Computed values

Calculations on VTi2CN2 (P3m1) with PBEsol yield a volume per atom of 9.1 Å³ per atom.
Calculations on V2C (P-3m1) with r2SCAN yield a volume per atom of 10.8 Å³ per atom. As measured, V2C (Pbcn) has a volume of 10.99 Å³/atom (diffraction).
With PBEsol, we obtain for TaGeC2 (R3m) a volume per atom of 13.1 Å³ per atom.
With PBE, we obtain for In3Nb (Fm-3m) a volume per atom of 22.9 Å³ per atom.
Calculations on Pt2LuYSb2 (P-4m2) with LDA yield a volume per atom of 22.2 Å³ per atom.
With PET-OMAD-S+D3(BJ) (machine-learned potential), we obtain for wurtzite AlN (P63mc) (at 10 GPa) a volume per atom of 9.8 Å³ per atom. When AlN (P63mc) at ambient pressure is measured, the volume is 10.43 Å³/atom (diffraction).
Calculations on rock-salt RbCl (Fm-3m) with PBEsol yield a volume per atom of 35.0 Å³ per atom. When RbCl (Fm-3m) is measured, the volume is 35.60 Å³/atom (diffraction).
Calculations on PbMgS2 (P4/mmm) with r2SCAN yield a volume per atom of 22.8 Å³ per atom.
Calculations on PtHfSi (F-43m) (-1.5% biaxial strain in the (111) plane) with SevenNet-l3i5 (machine-learned potential) yield a volume per atom of 18.7 Å³ per atom. As measured, unstrained PtHfSi (Pnma) has a volume of 15.91 Å³/atom (diffraction).
With PBEsol, we obtain for Sc2GaN3 (I4/mmm) (-4.5% uniaxial strain along [001]) a volume per atom of 10.5 Å³ per atom.
Calculations on B2AsSb (R3m) with PET-OMat-S+D3(BJ) (machine-learned potential) yield a volume per atom of 15.7 Å³ per atom.
With LDA, we obtain for GaTi2C MAX phase a volume per atom of 13.0 Å³ per atom.
Calculations on AlAs (+1.5% uniaxial strain along [111]) with PET-MAD-S 1.6 (machine-learned potential) yield a volume per atom of 23.1 Å³ per atom. As measured, unstrained AlAs (F-43m) has a volume of 22.67 Å³/atom (diffraction).
With r2SCAN+D3(BJ), we obtain for Ga3BP4 (P-43m) a volume per atom of 17.9 Å³ per atom.
With PBEsol, we obtain for fcc Pb (at 4 GPa) a volume per atom of 28.0 Å³ per atom. In experiments on Pb (Fm-3m) at ambient pressure, the volume is 30.33 Å³/atom (diffraction).
Calculations on GaN (+1.6% biaxial strain in the (11-20) plane) with Stillinger-Weber (force field) yield a volume per atom of 11.7 Å³ per atom. In experiments on unstrained GaN (P63mc), the volume is 11.52 Å³/atom (diffraction).
Calculations on zinc-blende CdTe (F-43m) with r2SCAN yield a volume per atom of 35.0 Å³ per atom. As measured, CdTe (F-43m) has a volume of 34.01 Å³/atom (diffraction).
With r2SCAN, we obtain for beta-Li3Sb a volume per atom of 17.4 Å³ per atom. As measured, it has a volume of 17.75 Å³/atom (diffraction).
With PET-OMat-S (machine-learned potential), we obtain for AlIn2N3 (I-4m2) (+3.6% uniaxial strain along [001]) a volume per atom of 14.2 Å³ per atom.
With r2SCAN, we obtain for Al3W2 (I4/mmm) a volume per atom of 15.3 Å³ per atom.
With LDA, we obtain for CsCl-type RhMg a volume per atom of 14.2 Å³ per atom. When it is measured, the volume is 14.88 Å³/atom (diffraction).
With PBE+D3, we obtain for wurtzite HgSe a volume per atom of 29.7 Å³ per atom. Measurements on HgSe (F-43m) find a volume of 28.07 Å³/atom (diffraction).
With PBE, we obtain for pyrite-type RuS2 (Pa-3) a volume per atom of 15.0 Å³ per atom. In experiments on it, the volume is 14.72 Å³/atom (diffraction).
Calculations on delta′-Al3Li (Pm-3m) with PBEsol yield a volume per atom of 16.0 Å³ per atom.